Simulation summary

M08-SO predicts that CdHfSi₂O₇ [C2] has a computed band gap of 8.3 eV.
GGA-PBEsol gives UCoP₂ [I4/mmm] an elastic constant C13 of 127.3 GPa, an elastic constant C33 of 159.8 GPa, an elastic constant C44 of 130.2 GPa, a largest spin moment on one atom of 0.778 μB, a Poisson's ratio (Hill average) of 0.277 and a longitudinal speed of sound in a polycrystal of 5.007 km/s.
HSE gives rock salt ZnO (uniaxial [111] strain of -0.5%) a volume of 10 Å³/atom. When unstrained ZnO (P63mc) is measured, the volume is 11.90 Å³/atom (293 K, diffraction).
r²SCAN gives La₂Au₂CuPt₃ [Cm] (+2.4% isotropic strain within the (001) plane) a mean in-plane stress, positive in tension of 2.924 GPa.
PBE0 gives CuIn₃P₂Te₂ [P-4m2] a computed band gap of 1.2 eV.
r²SCAN gives Rb₂HgSnSe₄ [I-42m] an elastic constant C13 of 8.79 GPa, an elastic constant C33 of 64.37 GPa, an elastic constant C44 of 9.07 GPa, a Poisson's ratio (Hill average) of 0.265, a longitudinal speed of sound in a polycrystal of 2.625 km/s and a transverse speed of sound in a polycrystal of 1.484 km/s.
r²SCAN predicts that Ca₂TiO₄ [P4₁22] (uniaxial [001] strain of +1%) has a volume of 14 Å³/atom.
PET-OMat-S (machine-learned potential) predicts that Hf₄CoCu₃ [Pmm2] has a shear modulus (Hill average) of 31.41 GPa, a Young's modulus (Hill average) of 87.25 GPa, a Poisson's ratio (Hill average) of 0.389, a longitudinal speed of sound in a polycrystal of 3.809 km/s, a transverse speed of sound in a polycrystal of 1.624 km/s and an elastic Debye temperature of 213.4 K.